formula & space group & system & expt. & method & remark & result \\
\hline
Ga$_3$P$_2$N & Cc & under uniaxial strain of +1% in the [100] direction & - & PBEsol & - & a-axis lattice constant 6.321 Å; lattice parameter b 10.85 Å; c-axis lattice parameter 6.218 Å; mass per unit volume 4.704 g/cm³; average nearest-neighbor distance ⟨d$_{NN}$⟩ 2.099 Å; distance from nitrogen to the closest atom in its first coordination shell 1.980 Å \\
TaLuO$_4$ & Cmc2$_1$ & under an applied pressure of 10 GPa & - & mBJ & - & theoretical lowest direct band-gap energy E$_{dir}$ 4.876 eV \\
ZnBe$_2$Cd$_2$Te$_5$ & R3m & - & - & r2SCAN & - & electron effective mass 0.14 m_e \\
CdZn5SeTe5 & P3m1 & - & - & Stillinger-Weber (force field) & - & shear modulus (VRH average) 21.66 GPa; VRH Young's modulus 57.21 GPa; second-order elastic constant C$_{11}$ 80.39 GPa; second-order elastic constant C$_{12}$ 39.12 GPa; second-order elastic constant C$_{13}$ 37.28 GPa; second-order elastic constant C$_{33}$ 90.74 GPa \\
orthorhombic TiLa$_2$O$_5$ & - & under uniaxial strain of +2.4% in the [100] direction & - & r2SCAN & - & d$_{max}$ from Ti to its first coordination shell 2.022 Å; ⟨ε$_⊥$⟩ -0.783 % \\
ordered In$_{0.5}$Ga$_{0.5}$S & P-6m2 & - & - & MACE-MPA-0+D3(BJ) (machine-learned potential) & without LO-TO splitting & top zone-centre optical mode 327 cm^-1 \\
PbHgS2 & R-3m & at 6 GPa & - & r2SCAN & - & average volume per atom 21.9 Å^3/atom \\
Ni$_3$PtSi$_4$ & Pm & - & - & PBEsol & - & a-axis lattice constant 5.230 Å; lattice parameter b 3.409 Å; c-axis lattice parameter 5.685 Å; mass per unit volume 7.922 g/cm³; average nearest-neighbor distance ⟨d$_{NN}$⟩ 2.303 Å; conventional unit cell angle β 90.24 ° \\
Ir$_5$La & P6/mmm & - & a = 5.385, c = 4.213 Å (diffraction) & PBEsol & - & a-axis lattice constant 5.317 Å; c-axis lattice parameter 4.292 Å; mass per unit volume 17.39 g/cm³; average nearest-neighbor distance ⟨d$_{NN}$⟩ 2.710 Å \\
Zn$_3$Cd$_2$MgO$_6$ & P3m1 & (0001) biaxial strain, ε = -1% & - & PBE & doubtful: the gap is so narrow that the bands may be inverted & electron effective mass 0.13 m_e \\
Zn$_2$SiO$_4$ & I-42d & (001) biaxial strain, ε = -1% & unstrained Zn2SiO4 (willemite, R-3): band gap = 5.4 eV & GLLB-SC & - & theoretical lowest direct band-gap energy E$_{dir}$ 5.155 eV \\
PtCoFe$_6$ & P4/mmm & under uniaxial strain of -3% in the [110] direction & - & r2SCAN & - & near-Fermi-level density of states (DOS, window half-width ≈ 0.2 eV) 0.398 states/eV per atom; spin polarisation in the vicinity of the Fermi level -36.98 %; largest local magnetic moment (spin contribution) 3.136 μ_B \\